First-principles data

* Bi2BrI5 in Cm: PBE+D3(BJ) mean atomic volume 41 Å^3/atom
* ScInN2 in C2/m: MACE-MPA-0 (machine-learned potential) mean atomic volume 12 Å^3/atom
* L12 FePd3 in Pm-3m, No. 221: PET-OMat-S (machine-learned potential) mean atomic volume 15 Å^3/atom
* zinc blende TeZn: PET-MAD-S 1.6 (machine-learned potential) mean atomic volume 29 Å^3/atom; vs observed: volume 28.22 Å³/atom (diffraction)
* CdS in P63/mmc, No. 194: SevenNet-l3i5 (machine-learned potential) mean atomic volume 21 Å^3/atom; vs observed: CdS (F-43m): volume 24.81 Å³/atom (diffraction)
* Mg2CdCu3O6 in Cm: MACE-MPA-0 (machine-learned potential) mean atomic volume 13 Å^3/atom
* Ba2O9SrTi3 in P-3m1, No. 164: r²SCAN mean atomic volume 12 Å^3/atom
* Co3Cu3Sn2 in Pmm2: PBE (remark: doubtful) mean atomic volume 14 Å^3/atom
* ferroelectric LiNbO3 in R3c, No. 161: PET-MAD-S 1.6 (machine-learned potential) mean atomic volume 11 Å^3/atom; vs observed: volume 10.61 Å³/atom (293 K, diffraction)
* In2NbO6V in R-3, No. 148: PBEsol mean atomic volume 12 Å^3/atom
* half-Heusler AsLiZn in F-43m, No. 216: SCAN mean atomic volume 17 Å^3/atom
* alpha-GeS: rev-vdW-DF2 mean atomic volume 21 Å^3/atom; vs observed: volume 20.48 Å³/atom (diffraction)
* MgZnBr3Cl in P-1: LDA mean atomic volume 24 Å^3/atom
* AlMgSi4 in P2/m, No. 10: PET-OMat-S (machine-learned potential) mean atomic volume 19 Å^3/atom
* Cl4Zr in P2/c, No. 13: PET-OMat-S+D3(BJ) (machine-learned potential) mean atomic volume 28 Å^3/atom; vs observed: volume 27.82 Å³/atom (diffraction)
* Ca2MgP2O8 in R-3m: PBE mean atomic volume 11 Å^3/atom